DFT results

compound & space group & system & functional & remark & result & measured \\
\hline
C$_{16}$H$_{10}$ZnN$_{4}$O$_{2}$ & P$\bar{1}$ & - & r2SCAN+D3(BJ) & - & minimum optical phonon frequency ω$_{min}$ at the Γ point (imaginary modes negative) -107.4 1/cm & - \\
MnRh$_{7}$ & Fm$\bar{3}$m & - & HSE & - & DOS near E$_{F}$ (about ±0.4 eV) 0.754 states/eV per atom; DOS spin polarization near E$_{F}$ 0.19 %; maximum spin magnetic moment on a single atom 4.232 μB & - \\
RbAg$_{2}$PS$_{4}$ & I$\bar{4}$2m & - & GGA-PBEsol & - & minimum optical phonon frequency ω$_{min}$ at the Γ point (imaginary modes negative) 27.14 1/cm; one-third of the trace of the high-frequency dielectric tensor 6.259; directionally averaged long-wavelength refractive index 2.502 & - \\
Rb$_{2}$KCu$_{3}$P$_{2}$ & R$\bar{3}$m & - & PBEsol+D3(BJ) & doubtful: it includes the strain energy of another functional's geometry & E$_{form}$ -0.22 eV per atom & - \\
BeCu$_{2}$ZrS$_{4}$ & I$\bar{4}$2m & - & SevenNet-0 (machine-learned potential) & - & G$_{VRH}$ 15.17 GPa; Young's modulus (Voigt–Reuss–Hill average) 42.81 GPa; elastic stiffness coefficient c$_{11}$ 101.1 GPa; elastic stiffness coefficient c$_{12}$ 86.95 GPa; elastic stiffness coefficient c$_{13}$ 69.95 GPa; elastic stiffness coefficient c$_{33}$ 81.57 GPa & - \\
BaSn & R$\bar{3}$m & - & TPSS & doubtful: it includes the strain energy of another functional's geometry & energy difference ΔE with respect to the P63/mmc phase 170.2 meV atom⁻¹ & - \\
MnAu$_{2}$Sn & Fm$\bar{3}$m & - & optB86b-vdW+SOC & - & magnetic moment per atom 1.04 μ_B/atom & - \\
RuCo5 & Cmmm & - & DFT-LDA & doubtful: it includes the strain energy of another functional's geometry & E$_{form}$ 0.19 eV per atom & - \\
PbCuAsS$_{4}$ & I$\bar{4}$ & I-4 order with 100% unlike pairs & SevenNet-0 (machine-learned potential) & - & mean atomic volume 25.9 Å³/atom & - \\
Lu$_{6}$PtIn$_{2}$ & P$\bar{6}$2m & - & r2SCAN-L & - & DOS near E$_{F}$ (about ±0.2 eV) 1.122 states/eV per atom & - \\
C$_{2}$Cl$_{4}$N$_{3}$P & Cmcm & +1.5% biaxial strain in the (010) plane & HSE06+D3 & - & a 7.399 Å; lattice parameter b 12.75 Å; lattice constant c 8.898 Å; ρ 1.891 g/cm^3; ⟨d$_{NN}$⟩ 1.553 Å; shortest center-to-vertex distance in the C coordination polyhedron 1.306 Å & - \\
CaIn$_{2}$O$_{4}$ & R$\bar{3}$m & - & DFT-LDA & - & E$_{form}$ -2.27 eV per atom & - \\
TiRh$_{3}$ & Pm$\bar{3}$m & +3.6% biaxial strain in the (110) plane & MVS & doubtful: the k-mesh, or the interpolation on it, may be too coarse & DOS near E$_{F}$ (about ±0.2 eV) 1.046 states/eV per atom & - \\
ferruccite (NaBF4) & Cmcm & +2.4% uniaxial strain along [001], other dimensions held & MACE-MPA-0+D3(BJ) (machine-learned potential) & - & E$_{strain}$ 1.168 meV atom⁻¹; σ (uniaxial, tension positive) 1.193 GPa & - \\
WGeO$_{4}$ & Pnna & +2% biaxial strain in the (001) plane & PET-MAD-S 1.6 (machine-learned potential) & - & mean atomic volume 13.4 Å³/atom & - \\
Ca$_{2}$FeO$_{3}$Cl & P4/nmm & -2% biaxial strain in the (001) plane & r²SCAN & - & DOS near E$_{F}$ (about ±0.4 eV) 0.209 states/eV per atom; DOS spin polarization near E$_{F}$ -68.44 %; maximum spin magnetic moment on a single atom 3.885 μB; E$_{strain}$ 8.071 meV atom⁻¹; mean biaxial stress (tension positive) -4.417 GPa & unstrained Ca2FeO3Cl (P4/nmm): ordered moment = 3.89 μB (for Fe, 4 K, neutron powder diffraction) \\